crystal & symmetry & system & theory & remark & result & measured \\
\hline
ScAlGaN$_{3}$ & P3m1 & - & PBEsol & - & orientationally averaged effective hole mass (harmonic average) 0.678 m_0; VRH shear modulus G 142.6 GPa; Hill Young's modulus E$_{H}$ 354.8 GPa; elastic stiffness c11 469.2 GPa; elastic stiffness c12 131.7 GPa & - \\
ScYAlN$_{3}$ & P3m1 & - & r2SCAN & - & volume 11 Å3/atom & - \\
c-BN & - & (001) in-plane biaxial strain of +1% & non-SCC DFTB (tight binding) & - & electron effective mass m* 0.56 m_0 & - \\
HfSiC$_{2}$ & P$\bar{4}$m2 & (001) in-plane biaxial strain of -1% & PBEsol & - & theoretical E$_{gap}$ 0.0 eV & - \\
bcc Pb & - & - & LDA & doubtful & E − E$_{fcc}$ 41.53 meV atom⁻¹ & - \\
B2 MgLa & Pm-3m & -2% uniaxial strain along [001] & LDA & - & D(E) averaged from about 0.2 eV below to about 0.2 eV above E$_{F}$ 0.945 states/eV per atom; mean Fermi velocity ⟨v$_{F}$⟩ 3.964 10⁵ m/s; ΔE vs. the undeformed cell 0.786 meV atom⁻¹; tension-positive uniaxial stress -0.468 GPa & - \\
TaNb2N3 & P-62m & - & PBEsol & - & E$_{f}$ -1.3 eV atom⁻¹ & - \\
B2 ZnAu & Pm-3m & - & PBEsol & - & density ρ 14.21 g/cm^3; mean nearest-neighbor separation 2.710 angstrom; unit-cell edge length a 3.130 angstrom; Zn-site bond length averaged over the 8 nearest neighbours 2.710 angstrom & a = 3.148 Å (β, CsCl type) \\
L12 HfAl$_{3}$ & Pm$\bar{3}$m & - & PBEsol & - & B$_{0}$ 111 GPa & - \\
YCuAs2 & P4/nmm & - & PBEsol & - & D(E) averaged from about 0.2 eV below to about 0.2 eV above E$_{F}$ 0.254 states/eV per atom; VRH shear modulus G 57.88 GPa; Hill Young's modulus E$_{H}$ 145.5 GPa; elastic stiffness c11 186.6 GPa; elastic stiffness c12 61.61 GPa; elastic stiffness c13 66.65 GPa & - \\
InScN$_{2}$ & R3m & - & r2SCAN & - & orientationally averaged effective hole mass (harmonic average) 0.932 m_0 & - \\
AgPt & P4/mmm & - & PBEsol & - & volume 16 Å3/atom & - \\
cubic LuH$_{2}$ & - & - & r2SCAN & - & volume 10 Å3/atom & volume 10.62 Å³/atom (diffraction) \\
TiMoC & R3m & - & PBE & doubtful: it includes the strain energy of another functional's geometry & E$_{f}$ -0.4 eV atom⁻¹ & - \\
zinc-blende CdTe & F-43m & +3% biaxial strain in the (001) plane & PBEsol & - & density ρ 5.729 g/cm^3; mean nearest-neighbor separation 2.830 angstrom; d$_{min}$(Te–first shell) 2.830 angstrom; longest Te bond length in the first coordination shell 2.830 angstrom; strain along the (001) plane normal -4.179 % & unstrained CdTe (F-43m): density 5.9 g/cm³ (298 K) \\
ScCuS$_{2}$ & P3m1 & [0001] axis strained uniaxially by +0.8% & PBEsol & - & electron effective mass m* 0.66 m_0 & - \\
B2 YRh & - & - & PBEsol & without LO-TO splitting & highest optical phonon frequency at Γ 145 cm-1 & - \\
Na$_{2}$In$_{2}$Se$_{3}$S & Cm & - & PET-OMAD-S (machine-learned potential) & - & VRH shear modulus G 24.56 GPa; Hill Young's modulus E$_{H}$ 61.57 GPa; maximum zone-centre vibrational frequency of the computational cell 237.6 cm-1; mixing energy relative to NaInS$_{2}$ and NaInSe$_{2}$ in the R$\bar{3}$m structure 5.903 meV atom⁻¹; Hill-averaged Poisson ratio 0.254; longitudinal sound velocity v$_{l}$ (polycrystalline) 3.895 km s⁻¹ & - \\
H2CdO2 & P-3m1 & - & GW (G0W0 from PBEsol) & - & theoretical E$_{gap}$ 3.3 eV & H2CdO2 (P-3m1): band gap 4.45 eV (nanostructure, 40 nm, optical absorption) \\
MgZnO$_{2}$ & P$\bar{4}$m2 & (100) in-plane biaxial strain of +1.6% & GW (G0W0 from PBE) & - & theoretical E$_{gap}$ 3.6 eV & Mg0.5Zn0.5O (alloy): band gap 4.5 eV (film, metastable solid solution) \\
Ta2Mo3 & R-3m & - & PBE+rVV10L & - & volume 17 Å3/atom & - \\
GaAl$_{2}$AsN$_{4}$ & I$\bar{4}$2m & - & PET-MAD-S 1.6 (machine-learned potential) & - & volume 12 Å3/atom & - \\
PdAgSn$_{2}$ & P$\bar{3}$m1 & constrained to the PdNiSn$_{2}$ lattice & r2SCAN & - & product of resistivity and electron mean free path in the ab plane 9.314 10⁻¹⁶ Ω m²; ρλ along the c-axis 12.69 10⁻¹⁶ Ω m² & - \\
LiZnPS$_{4}$ & I$\bar{4}$ & - & PET-MAD-S 1.6+D3(BJ) (machine-learned potential) & - & volume 21 Å3/atom & volume 20.96 Å³/atom (diffraction) \\